{"compound": "hexagonal cadmium hydroxide", "method": "r²SCAN", "band gap Eg neglecting spin-orbit coupling (r2SCAN) [eV]": 2.30, "experiment": "Cd(OH)2 (P-3m1): band gap = 4.45 eV (nanostructure, 40 nm, optical absorption)"}
{"compound": "CdZnTe2", "space_group": "P-4m2", "method": "r²SCAN", "band gap Eg neglecting spin-orbit coupling (r2SCAN) [eV]": 1.41}
{"compound": "CoAlO3", "space_group": "R-3, No. 148", "method": "r²SCAN", "band gap Eg neglecting spin-orbit coupling (r2SCAN) [eV]": 2.14}
{"compound": "In2O3", "space_group": "Pbcn", "method": "r²SCAN", "band gap Eg neglecting spin-orbit coupling (r2SCAN) [eV]": 1.58, "experiment": "In2O3 (cubic bixbyite, Ia-3): band gap = 2.9 eV (indirect)"}
{"compound": "Ba3Se2S", "space_group": "P-3m1, No. 164", "method": "r²SCAN", "band gap Eg neglecting spin-orbit coupling (r2SCAN) [eV]": 2.38}
{"compound": "Na2BaBr4", "space_group": "Cmcm, No. 63", "method": "r²SCAN", "band gap Eg neglecting spin-orbit coupling (r2SCAN) [eV]": 4.61}
{"compound": "Rb2TlCl3", "space_group": "Immm, No. 71", "method": "r²SCAN", "band gap Eg neglecting spin-orbit coupling (r2SCAN) [eV]": 4.40}
{"compound": "RbAlMo2O8", "space_group": "P-3m1", "method": "r²SCAN", "band gap Eg neglecting spin-orbit coupling (r2SCAN) [eV]": 4.36}
{"compound": "PdAl2Cl8", "space_group": "P2_1/c, No. 14", "method": "r²SCAN", "band gap Eg neglecting spin-orbit coupling (r2SCAN) [eV]": 1.68}
{"compound": "MgPtTeO6", "space_group": "P42nm", "method": "r²SCAN", "band gap Eg neglecting spin-orbit coupling (r2SCAN) [eV]": 1.09}
{"compound": "Pb4P6N12S", "space_group": "I-43m", "method": "r²SCAN", "band gap Eg neglecting spin-orbit coupling (r2SCAN) [eV]": 2.58}
{"compound": "C6H17Cl3GeO2P2", "space_group": "P-1, No. 2", "method": "r²SCAN", "band gap Eg neglecting spin-orbit coupling (r2SCAN) [eV]": 4.07}
{"compound": "C8H18Si2", "space_group": "P2_1/c, No. 14", "method": "r²SCAN", "band gap Eg neglecting spin-orbit coupling (r2SCAN) [eV]": 5.38}
{"compound": "Na2Sc2TeS6", "space_group": "C2/m, No. 12", "method": "r²SCAN", "band gap Eg neglecting spin-orbit coupling (r2SCAN) [eV]": 2.30}
{"compound": "LiBa2Si3", "space_group": "Fddd", "method": "r²SCAN", "band gap Eg neglecting spin-orbit coupling (r2SCAN) [eV]": 0.22}
{"compound": "CsTl2Br2Cl", "space_group": "I4/mmm", "method": "r²SCAN", "band gap Eg neglecting spin-orbit coupling (r2SCAN) [eV]": 3.14}
{"compound": "C14H12N4O5", "space_group": "P-1", "method": "r²SCAN", "band gap Eg neglecting spin-orbit coupling (r2SCAN) [eV]": 1.62}
{"compound": "LaCoN3", "space_group": "C2/m, No. 12", "method": "r²SCAN", "band gap Eg neglecting spin-orbit coupling (r2SCAN) [eV]": 0.68}
{"compound": "cesium antimony bromide (Cs3Sb2Br9)", "space_group": "P-3m1, No. 164", "method": "r²SCAN", "band gap Eg neglecting spin-orbit coupling (r2SCAN) [eV]": 2.04, "experiment": "optical gap = 2.66 eV (powder, exciton absorption peak)"}
{"compound": "ordered Rb0.5Li0.5GaH4", "space_group": "R-3, No. 148", "method": "r²SCAN", "band gap Eg neglecting spin-orbit coupling (r2SCAN) [eV]": 5.53}
{"compound": "Zn2SiTe4", "space_group": "I-42m, No. 121", "method": "r²SCAN", "band gap Eg neglecting spin-orbit coupling (r2SCAN) [eV]": 1.57}
{"compound": "K2AcBiTe4", "space_group": "P2/m, No. 10", "method": "r²SCAN", "band gap Eg neglecting spin-orbit coupling (r2SCAN) [eV]": 1.74}
{"compound": "C7H2NBr3", "space_group": "P2_1/m, No. 11", "method": "r²SCAN", "band gap Eg neglecting spin-orbit coupling (r2SCAN) [eV]": 3.23}
{"compound": "C13H13N3OS", "space_group": "P2_1, No. 4", "method": "r²SCAN", "band gap Eg neglecting spin-orbit coupling (r2SCAN) [eV]": 2.34}